Calculated properties

| Compound | Symmetry | Case | Theory | Remark | Result | lab value |
|---|---|---|---|---|---|---|
| Ti24Nb2O53 | C2 | - | r2SCAN+U | - | bulk modulus B_0 191 GPa | - |
| Zn2InAl3Se8 | P1 | - | r2SCAN+rVV10 | - | enthalpy of formation -0.9 eV per atom | - |
| Sr2MnGe3(PO4)6 | P-1 | compare: mixture | LDA against the same mixture relaxed again | - | formation energy with respect to competing phases (LDA) 30 meV/atom | - |
| WRu3 | P-6m2 | - | r2SCAN | - | ρ 14.32 g/cm3; decomposition energy ΔE_d (compound minus competing phases) 131 meV/atom; cohesion energy 6.63 eV per atom; D(E_F) 0.98 per eV per atom | - |
| La17GdCu6O36 | Cm | - | r2SCAN+U | - | modulus of rigidity 52 GPa; Young's modulus of elasticity 137 GPa | - |
| WC-type NbN | P-6m2 | - | PBEsol | - | bulk modulus B_0 338 GPa | NbN (hexagonal epsilon-NbN, P63/mmc): bulk modulus 373.3 GPa (ceramic, 300 K, ultrasonic interferometry) |
| ilmenite-type NiMnO3 | - | - | r2SCANh | - | calculated minimum direct band gap 3.06 eV; ρ 5.78 g/cm3; decomposition energy ΔE_d (compound minus competing phases) -47 meV/atom | NiMnO3 (rhombohedral, R-3): band gap 2.2 eV (nanostructure, UV-visible absorption) |
| Ca3Zr5O13 | P-1 | - | r2SCAN | - | ρ 4.60 g/cm3; cohesion energy 6.97 eV per atom | - |
| Rb2Pd3S4 | Fmmm | - | r2SCANh | - | magnetic moment 0.0 μ_B/atom | - |
| YFe2B2 | I4/mmm | - | r2SCAN | - | ρ 6.20 g/cm3; decomposition energy ΔE_d (compound minus competing phases) 31 meV/atom; D(E_F) 0.33 per eV per atom | - |
| NbS2I2 | C2/m | - | r2SCAN | - | magnetic moment 0.0 μ_B/atom | - |
| ordered GeSe0.5S0.5 | P2_1/m | - | optB86b-vdW | - | average volume per atom 22 A^3/atom | - |
| Ag12Cd6Sn4MoSiTe12Se12 | C2 | - | r2SCAN+rVV10 | the magnetic order is undecided | largest atom-resolved magnetic moment 1.28 μB; volume magnetization μ_0M 0.02 T; energy advantage of parallel spin alignment over the best alternative arrangement 0.0 meV per magnetic atom | - |
| ordered In0.5Al0.5P | I-42d | - | HSE06 | - | HSE06 hole complexity factor 1.8; HSE06 hole effective mass along the lightest direction 0.61 m_0; largest principal hole effective mass (HSE06) 0.68 m_0; minimum same-k energy spacing between the topmost valence band and the next near the valence band maximum in HSE06 0.01 eV; assured valence-band Fermi surface complexity factor N_v*K* from HSE06 1.8; assured hole DOS mass m_dh calculated with the HSE06 hybrid functional 0.96 m_0 | - |
| Ba2Pd3PtTl2In2 | Pm | - | r2SCAN | - | enthalpy of formation -0.6 eV per atom | - |
| Mg8Hg3MoTe12 | P1 | - | HSE06 | - | calculated band-gap energy 1.3 eV | - |
| Ag16Cd7PdGe8S32 | P1 | - | r2SCANh | - | enthalpy of formation -0.4 eV per atom | - |
| In8Ga24BiP31 | R3m | - | HSEsol | - | enthalpy of formation -0.4 eV per atom | - |
| strontium orthovanadate (Sr3V2O8) | R-3 | - | HSE06 | - | calculated band-gap energy 5.3 eV | Sr3V2O8 (R-3m): band gap 3.45 eV (powder, 295 K, UV-visible diffuse reflectance) |
| LiCa3YMg3SeS7 | R3m | - | DD-r2SCANH with spin-orbit coupling | - | calculated band-gap energy 4.0 eV | - |
| Nd2Pd2O7 | Fd-3m | - | r2SCAN | 4f moments left out | magnetic moment 0.0 μ_B/atom | - |
| Sc2Ti3Ge3 | P6_3/mcm | - | r2SCAN | - | magnetic moment 0.0 μ_B/atom | - |
| ZrRuB | P-62m | (10-11) surface | r2SCAN | - | γ_surf 2.9 J/m2 | - |
| CeNiIn2 | Cmcm | - | r2SCAN | - | average volume per atom 22 A^3/atom | - |